Simulation summary

* TbCrO3 (Pnma): HSE06 (remark: 4f levels left out) calculated least direct gap 4.50 eV, calculated band gap with spin-orbit coupling 4.39 eV; vs expt.: optical gap = 3.27 eV (from a Tauc plot for a direct gap, at an unstated temperature, by diffuse reflectance, on a powder), band gap = 3.27 eV (powder, UV-Vis diffuse reflectance)
* Sb₂Si₃S₆ (P1̄): r²SCAN+rVV10 density 3.08 g/cm³, energy above competing phases 22 meV/atom, cohesive energy 4.09 eV/atom
* NiCuAg₃ (P4/nmm): r2SCAN density 10.03 g/cm³, energy above competing phases 123 meV/atom, cohesive energy 3.31 eV/atom, states at Fermi level 0.47 per eV per atom
* Ag2W2O7 (Fd-3m): HSE06 net moment 0.00 μB/atom
* MnFe₂Pd (101) surface (Immm): r2SCAN surface energy 2.03 J/m2
* Mn2TeSe (P-6m2): r2SCAN shear modulus 26 GPa, Young's modulus 69 GPa
* TiNb₂S₄ (Pnnm): PBEsol largest atomic moment 0.40 μB, magnetisation 0.00 T, size of the spin polarisation at Fermi level 0.00 %, lead of parallel spins over the best other order -5 meV per magnetic atom
* LiCrS₂ (P6₃mc): r2SCAN spin polarisation of a current along its best direction 0.00 %, largest altermagnetic splitting 0.00 eV, mean altermagnetic splitting 0.000 eV, lead of the best altermagnetic order over the best other -1.5 meV per magnetic atom